First-principles data

PdAu2Zn8 in Imm2, no. 44 by DFT-r2SCAN -> bare plasma frequency ω_pl 6.44 eV, RMS Fermi velocity 9.72 ×10⁵ m/s, product of electrical resistivity ρ and carrier mean free path λ 12.2 ×10⁻¹⁶ Ω m², lowest plasma frequency ω_p 5.24 eV, largest principal plasma frequency 7.58 eV, ρ × λ (best axis) 9.58 ×10⁻¹⁶ Ω m²
NiPtGeO6 in P-31c, no. 163 by r2SCAN+U -> mean atoms-in-molecules (AIM) basin volume for Ni 8.8 Å3, mean atoms-in-molecules (AIM) basin volume for Pt 11.7 Å3, mean atoms-in-molecules (AIM) basin volume for Ge 6.0 Å3, mean atoms-in-molecules (AIM) basin volume for O 11.0 Å3
BaH2I in Fmmm, no. 69 by r2SCAN+rVV10 -> formation energy relative to the convex hull 31 meV per atom, E_coh per atom 3.16 eV/atom, theoretical density 4.32 g/cc, spin-orbit-corrected formation energy per atom -1.066 eV/atom
BaPt3Ga2 in P6/mmm, no. 191 by DFT-r2SCAN -> heat of formation -0.90 eV/atom
Ra2CmO4 in Pbam, no. 55 by DFT-r2SCAN -> formation energy relative to the convex hull 66 meV per atom, E_coh per atom 5.39 eV/atom, theoretical density 9.27 g/cc, total magnetization 0.00 μB per formula unit, spin-orbit-corrected formation energy per atom -2.841 eV/atom
USbTe in P4/nmm, no. 129 by DFT-HSE06 -> calculated bandgap energy 0.00 eV; vs expt.: band gap = 0 eV (a metal, no gap)
Rh3PdSn4 in Pm, no. 6 by DFT-r2SCAN -> ρ × λ (worst axis) 30.0 ×10⁻¹⁶ Ω m²
Li4Ba2SrAs4 in Immm, no. 71 by r2SCAN shifted to the HSE06 gap -> static index of refraction (electronic only) 2.88, high-frequency dielectric constant ε_∞ 8.32, 589 nm refractive index 3.14, birefringence Δn at long wavelengths 0.124, Δn(589 nm) 0.068, direct optical absorption onset E_onset at 1 μm⁻¹ 1.68 eV
MnBPO4(OH)2 in P3_221, no. 154 by r2SCAN+U shifted to the HSE06 gap -> static index of refraction (electronic only) 1.61, high-frequency dielectric constant ε_∞ 2.60, 589 nm refractive index 1.63, birefringence Δn at long wavelengths 0.016, Δn(589 nm) 0.017, Abbe number V_d 78
La2ZnMnO6 in P2_1/c, no. 14 by r2SCAN+U -> modulus of elasticity in shear 74.3 GPa, E 194 GPa, Poisson's ratio ν 0.30, theoretical density 6.92 g/cc, B 162 GPa, universal elastic anisotropy index 0.10
Cs2HgGeS4 in C2 by r2SCAN+rVV10 -> calculated min. direct gap 2.56 eV, calculated SOC-corrected band gap 2.49 eV
BaCo6As4 in I4/mmm by DFT-r2SCAN -> hyperbolic bandwidth 0.00 eV, absorptive part ε_2 of the interband dielectric function averaged from 800 to 2500 nm 34
BaMnV2O8 in C2/m by r2SCAN+U -> O 2p PDOS per atom integrated over occupied states 4.9, centroid of the occupied O 2p PDOS (E_VBM = 0) -2.12 eV
Sc2Pd in Fd-3m by DFT-r2SCAN (remark: metallic, and in good metals electrons carry most of the heat) -> bulk-to-shear modulus ratio 2.83, longitudinal speed of sound 5.08 km s⁻¹, transverse sound velocity 2.49 km s⁻¹, mean sound velocity v_m 2.80 km s⁻¹, Debye temperature θ_D 306 K, minimum lattice thermal conductivity 0.76 W/(m·K)
Ti2Pd3Au4 in C2/m by DFT-r2SCAN -> C11 249 GPa, C12 151 GPa, C13 121 GPa, C22 229 GPa, C23 169 GPa, C33 240 GPa
NbNi5Zn2 in I4/mmm, no. 139 by DFT-r2SCAN (remark: metallic, and in good metals electrons carry most of the heat) -> bulk-to-shear modulus ratio 2.16, longitudinal speed of sound 5.90 km s⁻¹, transverse sound velocity 3.15 km s⁻¹, mean sound velocity v_m 3.52 km s⁻¹, Debye temperature θ_D 460 K, minimum lattice thermal conductivity 1.3 W/(m·K)
V3O2F5 in Immm by r2SCAN+U -> V 3d PDOS per atom integrated over occupied states 3.0, centroid of the occupied V 3d PDOS (E_VBM = 0) -2.37 eV, O 2p PDOS per atom integrated over occupied states 5.0, centroid of the occupied O 2p PDOS (E_VBM = 0) -3.82 eV, F 2p PDOS per atom integrated over occupied states 5.6, centroid of the occupied F 2p PDOS (E_VBM = 0) -5.50 eV
NiPt2 in C2/m, no. 12 by DFT-r2SCAN -> minimum Ni–Pt interatomic distance 2.57 Å
Rb2KUSe4 in P2/m, no. 10 by r2SCAN+rVV10 shifted to the HSE06 gap -> static index of refraction (electronic only) 2.24, high-frequency dielectric constant ε_∞ 5.00, 589 nm refractive index 2.46, birefringence Δn at long wavelengths 0.274, Δn(589 nm) 0.423, direct optical absorption onset E_onset at 1 μm⁻¹ 2.00 eV
WPd6Pt2 in C2/m, no. 12 by DFT-r2SCAN -> minimum Pd–Pt interatomic distance 2.69 Å, minimum W–Pd interatomic distance 2.72 Å, minimum W–Pt interatomic distance 2.72 Å, Pd–Pd nearest-neighbor distance 2.73 Å
Tl3Cu2HgF9 in C2 by r2SCAN+U -> calculated min. direct gap 2.50 eV, calculated SOC-corrected band gap 2.39 eV
La2RhIr3P4 in P-4m2, no. 115 by DFT-r2SCAN -> DOS(E_F) (with SOC) 0.53 per eV per atom, cohesive energy including spin-orbit coupling 5.73 eV/atom
YIr2Si4 in Pnma, no. 62 by DFT-r2SCAN -> Y 4d PDOS per atom integrated over occupied states 2.5, mean energy of the filled yttrium 4d states measured from the Fermi level -3.71 eV, Ir 5d PDOS per atom integrated over occupied states 8.1, mean energy of the filled iridium 5d states measured from the Fermi level -4.02 eV, Si 3p PDOS per atom integrated over occupied states 2.7, mean energy of the filled silicon 3p states measured from the Fermi level -4.46 eV
Mn5Ir in C2/m, no. 12 by DFT-r2SCAN -> normalized volume derivative of the magnetic moment, (V/M)(dM/dV) 0.75, B 104 GPa
Na3Pa2NpN6 in C2/m, no. 12 by DFT-r2SCAN -> minimum Np–N interatomic distance 2.23 Å, minimum Pa–N interatomic distance 2.27 Å, minimum Na–N interatomic distance 2.66 Å
(C6H10N2)Cl2 in P-1, no. 2 by r2SCAN with spin–orbit coupling -> spin-orbit-induced spin splitting in the valence band 0.00 meV, valence-band spin-splitting coefficient α 0.00 eV Å, SOC-induced conduction-band spin splitting 0.00 meV, conduction-band spin-splitting constant α 0.00 eV Å
CuIn2Se2S2 in C2, no. 5 by r2SCAN+rVV10 -> minimum Cu–S interatomic distance 2.27 Å, minimum Cu–Se interatomic distance 2.40 Å, minimum In–S interatomic distance 2.48 Å
Li2MnRuO6 in C2, no. 5 by r2SCAN+U -> m_e*[100] 2.0 mₑ, electron effective mass along b 4.8 mₑ
LaMoF6 in C2/m, no. 12 by r2SCAN+U -> onset of opposite-spin states below the top of the valence band 2.87 eV, energy of the other spin channel's band edge above the conduction band minimum 0.00 eV
Ca2LaZn4 in Immm, no. 71 by DFT-r2SCAN -> bare plasma frequency ω_pl 3.61 eV, RMS Fermi velocity 4.15 ×10⁵ m/s, product of electrical resistivity ρ and carrier mean free path λ 16.8 ×10⁻¹⁶ Ω m², lowest plasma frequency ω_p 2.58 eV, largest principal plasma frequency 4.52 eV, ρ × λ (best axis) 11.1 ×10⁻¹⁶ Ω m²
LiPuVF6 in P-31c, no. 163 by r2SCAN+U -> formation energy relative to the convex hull 65 meV per atom, theoretical density 5.71 g/cc, spin-orbit-corrected formation energy per atom -3.492 eV/atom
C14H8CdN4O4 in P21/c by r2SCAN+rVV10 -> electron mass 2° off the a-axis 4.2 mₑ, electron effective mass along b 15 mₑ, electron effective mass in a direction tilted 2 degrees from the perpendicular to the ab plane 39 mₑ